Simulation summary

compound & symmetry & method & computed bandgap energy [eV] & lab value \\
\hline
K5N5OTi3 & Ima2 & DFT (r2SCAN) & 2.3 & - \\
CuAu-type In0.5Ga0.5As & - & hybrid DFT (HSE06) & 0.7 & In0.5Ga0.5As (alloy): band gap = 0.8 eV (polycrystal, 100 K, direct, n = 5e16 to 2.5e18 cm-3, photoconductivity) \\
Ni7Cu5 & P63 & DFT (r2SCAN) & 0.0 & - \\
RbKCuVSe4 & F222 & r2SCAN+rVV10 & 1.2 & - \\
CuPt-ordered Ga0.5Al0.5As & R3m & hybrid DFT (HSE06) & 1.7 & - \\
F16O16P8RuTl7 & C2/m & hybrid DFT (HSE06) & 1.7 & - \\
CsPt2Se3 & R-3m & DFT (r2SCAN) & 1.3 & - \\
AlH6MgNa & P321 & hybrid DFT (HSE06) & 3.8 & - \\
CuHgP5Si3 & C2 & hybrid DFT (HSE06) & 1.2 & - \\
BaAgP & P63/mmc & DD-RSH-CAM with spin-orbit coupling & 0.8 & - \\
TeV & P4/nmm & hybrid DFT (HSE06) & 0.4 & - \\
Ag2GeS3 & Cc & r2SCAN+rVV10 & 1.4 & Ag2GeS3 (Cmc21): optical gap = 2.04 eV (extrapolated as for an indirect gap, at an unstated temperature, by diffuse reflectance, on a polycrystalline sample) \\